Calculated properties

Formula  Space group  Functional  Volume per atom [A^3/atom]  measured
CaYAg  I4mm  r2SCAN meta-GGA  29.2  -
B2 LaMg  Pm-3m  r2SCAN meta-GGA  31.6  volume 31.17 Å³/atom (diffraction)
Rb2CoTe3O12  R-3m  r2SCAN meta-GGA  13.8  -
K<sub>2</sub>PaSnS<sub>4</sub>  P2/m  r2SCAN+rVV10  27.1  -
Sr<sub>2</sub>NiSi  R3m  r2SCAN+rVV10  29.9  -
VOIBr<sub>2</sub>  P-1  r2SCAN+rVV10  25.6  -
CsPbTa<sub>6</sub>Cl<sub>18</sub>  P-31c  r2SCAN meta-GGA  25.5  volume 24.67 Å³/atom (diffraction)
Ba<sub>4</sub>Rh  P2/m  r2SCAN+rVV10  50.3  -
Rb<sub>2</sub>KHg<sub>3</sub>F<sub>12</sub>  P-1  r2SCAN meta-GGA  19.1  -
Ba2AgP3  Fmmm  r2SCAN+rVV10  26.3  -
Sr<sub>2</sub>Ca  P-3m1  r2SCAN meta-GGA  52.4  -
Li<sub>2</sub>CoFeO<sub>4</sub>  Imma  r2SCAN+U  8.5  -
Ti<sub>12</sub>NiIn<sub>3</sub>  P4/mmm  r2SCAN meta-GGA  17.8  -
K<sub>6</sub>Co<sub>3</sub>Cl<sub>14</sub>  P1  r2SCAN+U+rVV10  27.2  -
Ca4TaN4  P-1  r2SCAN meta-GGA  16.5  -
CeYCu<sub>2</sub>O<sub>2</sub>Se<sub>2</sub>  P4mm  r2SCAN meta-GGA  17.0  -
PbCo(PO4)2  C2/m  r2SCAN+U  11.9  -
Rb<sub>2</sub>KF<sub>6</sub>  Amm2  r2SCAN meta-GGA  19.8  -
LiTl<sub>3</sub>Np<sub>2</sub>S<sub>6</sub>  C2/m  r2SCAN+rVV10  25.4  -
skutterudite IrSb<sub>3</sub>  -  revTPSS  25.0  volume 24.73 Å³/atom (diffraction)
La<sub>3</sub>CoGa<sub>2</sub>  C2/c  r2SCAN meta-GGA  25.8  -
Sc<sub>4</sub>MgC<sub>2</sub>Se  P-6m2  r2SCAN meta-GGA  18.1  -
SrZn  Cmcm  r2SCAN meta-GGA  31.3  -
Gd2CoGe2  C2/m  r2SCAN meta-GGA  20.4  -